Formula	Symmetry	Case	Functional	Remark	Result	measured
C7H8As2O2	Cc, monoclinic	-	r2SCAN+D3(BJ)	-	E_form -0.12 eV atom⁻¹	-
Bi2GeHg	I-42d, tetragonal	-	MACE-MPA-0 (machine-learned potential)	-	E_form 0.21 eV atom⁻¹	-
Rh2V	I4/mmm, tetragonal	-	GGA-PBEsol	-	C13 210.2 GPa; C33 386.2 GPa; C44 138.7 GPa; νH 0.322; aggregate compressional wave velocity VP 6.152 km/s; transverse acoustic velocity vT in polycrystalline form 3.154 km/s	-
AgCu4Nb	F-43m, cubic	-	PET-OMat-S (machine-learned potential)	without LO-TO splitting	highest phonon wavenumber at q = 0 (without LO–TO splitting) 345 1/cm	-
AlF6La	Fm-3m, cubic	uniaxial strain ∥ [110]: -2%	AM05	-	calculated minimum direct energy gap 6.618 eV	-
Ruddlesden-Popper Sr2TiO4	I4/mmm	+1.5% biaxial strain in the (001) plane	GGA-PBEsol	without LO-TO splitting	highest phonon wavenumber at q = 0 (without LO–TO splitting) 570 1/cm	unstrained Sr2TiO4 (I4/mmm): highest zone-centre phonon 578 cm⁻¹ (powder, Raman)
Pt3S4Se4Sn	P3m1, trigonal	pressurized to 2 GPa	r2SCAN+D3(BJ)	-	average volume per atom 19.9 Å³/atom	-
FeS4Ti2	F-43m, cubic	-	DFT-LDA	-	calculated energy gap 0.00 eV	-